LiLaCu2O4 (P42/mmc) by r²SCAN => formation energy -1.87 eV per atom
V2BeB (Amm2) by r²SCAN => density 5.19 g/cm³, energy above competing phases 87 meV/atom, cohesive energy 5.34 eV/atom, states at Fermi level 0.50 per eV per atom
Rh2MnAl (Fm-3m) by r²SCAN => density 8.79 g/cm³, cohesive energy 5.27 eV/atom, states at Fermi level 0.466 per eV per atom
alpha-GeTe (R3m) by optB88-vdW => density 5.85 g/cm³; vs expt.: density 6.19 g/cm³ (298 K)
H3PO2 (P21) by optB86b-vdW => magnetic moment 0.00 μB per atom
La2CuRuO6 (P21/c) by r²SCAN => largest atomic moment 1.12 μB, magnetisation 0.00 T, size of the spin polarisation at Fermi level 0.0 %, lead of parallel spins over the best other order -52 meV per magnetic atom
CuZn(OH)4 (Pm) by r2SCAN+rVV10 => formation energy -1.09 eV per atom
NbI2Cl2 (Immm) by rev-vdW-DF2 => magnetic moment 0.00 μB per atom
Na4CuMn5O10 (C2/m) by r²SCAN => formation energy -1.91 eV per atom
cubic barium metastannate (Pm-3m) by HSE => volume 14.0 Å³ per atom; vs expt.: volume 13.87 Å³/atom (diffraction)
NiPdP2S2 (P21) by r²SCAN => volume 16.7 Å³ per atom
Gd2Sb (I4/mmm) by r²SCAN => bulk modulus 60 GPa
Cs2TiS4 (Cmcm) by HSE => calculated band gap 1.77 eV
MoPO4 (Pnma) by r2SCAN+U => largest atomic moment 1.74 μB, magnetisation 0.00 T, lead of parallel spins over the best other order -24 meV per magnetic atom
Tl2F3 (P21/c) by r2SCAN+rVV10 => magnetic moment 0.00 μB per atom
ordered Te4I0.5Br0.5 (P1) by HSE => calculated least direct gap 1.15 eV